Computed values

Formula  Symmetry  Case  Theory  Remark  Electron affinity (EA) [eV]  expt.
m-HfO2  -  (010)-oriented surface, 10.3 Å thick film  DFT-PBEsol  -  1.78  HfO2 (phase not stated): electron affinity 2.5 eV
CdZnO2  R3m  (11-20) surface, 5.0 Å film  DFT-PBE  -  4.56  -
Sn2SSe3  Pm  nanosheet, 2-layer stack  PBE+D2  doubtful  5.41  -
CdCl2  Pnnm  (001)-oriented surface, 5.8 Å thick film  DFT (r2SCAN)  -  4.52  -
Mg3SSeTe  P3m1  (11-20) surface, 4.3 Å film  DFT-PBE  -  3.16  -
InN  -  (10-10)-oriented surface, 6.1 Å thick film  DFT-PBE  -  4.28  InN (P63mc): electron affinity 5.8 eV (approximate value)
B1 PbSe  -  (001)-oriented surface, 9.2 Å thick film  PBE+SOC  -  4.17  PbSe (Fm-3m): electron affinity 4.2 eV
Cd2ZnSe2Te  P3m1  (11-20)-oriented surface, 4.4 Å thick film  HSE06@PBE  -  3.39  -
low cristobalite (SiO2)  -  (100)-oriented surface, 10.1 Å thick film  PBE+D3(BJ)  -  4.69  SiO2 (amorphous): electron affinity 0.9 eV (300 K, approximate)
KNa2Cl3  Immm  (010) surface, 11.8 Å film  PBE+D3  -  1.43  -
HfSSe  C2/m  nanosheet, 2-layer stack  PBE+D3(BJ)  -  5.10  -
Sb2Se3  Pnma  nanosheet, 2-layer stack  HSE03  -  4.18  Sb2Se3 (Pnma): electron affinity 4.15 eV
hexagonal GdCl3  -  (0001)-oriented surface, 8.1 Å thick film  hybrid DFT (HSE06)  -  2.72  -
NbYO4  P2/c  (001)-oriented surface, 7.9 Å thick film  DFT (r2SCAN)  -  3.47  -
CSi3  P3m1  (11-20)-oriented surface, 8.4 Å thick film  DFT-PBEsol  -  4.60  -
CuLaOSe  P4/nmm  (100)-oriented surface, 8.1 Å thick film  PBE+D3  -  2.16  -
GePbCSn  P3m1  (11-20)-oriented surface, 8.1 Å thick film  DFT (LDA)  -  4.34  -
AlGaSb2  R3m  (11-20)-oriented surface, 10.9 Å thick film  DFT-PBE  -  3.98  -
In2PSb  P3m1  (11-20)-oriented surface, 6.6 Å thick film  DFT-PBE  -  4.19  -
Bi3Sb3Se4Te5  -  nanosheet  optB86b-vdW  doubtful  4.55  -
Zn5S3Se2  R3m  (11-20)-oriented surface, 7.9 Å thick film  DFT-PBE  -  3.72  -
SiGe  Pmma  (100)-oriented surface, 9.9 Å film with H-terminated surfaces  DFT-PBE  -  3.44  -
As2Se3  P21/c  nanosheet, 2-layer stack  PBE+D3(BJ)  -  3.98  -
ilmenite TiNiO3  R-3  (0001)-oriented surface, 9.2 Å thick film  PBEsol+U  -  3.36  -
AlAgCl4  C2/m  nanosheet, 2-layer stack  HSE06@PBE  -  3.02  -
GaInSSe  P63mc  nanosheet, 1 ML  r²SCAN+D3(BJ)  doubtful  4.31  -
orthorhombic GeSe  -  nanosheet, 1 ML  DFT-PBEsol  -  3.53  GeSe (Pnma): electron affinity 4.27 eV (ionisation energy less the band gap)
Sn3Se2S4  P-1  nanosheet, 1 ML  r²SCAN+D3(BJ)  -  5.14  -
AlBN2  P3m1  (11-20)-oriented surface, 10.0 Å thick film  PBEsol+D3(BJ)  -  2.46  -
ZnCl2  R-3m  nanosheet, 2-layer stack  HSE06@PBE  -  3.00  -
Cs2Te  Pnma  (001)-oriented surface, 5.7 Å thick film  DFT-PBEsol  -  0.92  Cs2Te (Pnma): electron affinity 0.2 eV (p-type)
GaP  -  (11-20) film, about 8 Å thick  r²SCAN+rVV10  -  3.82  -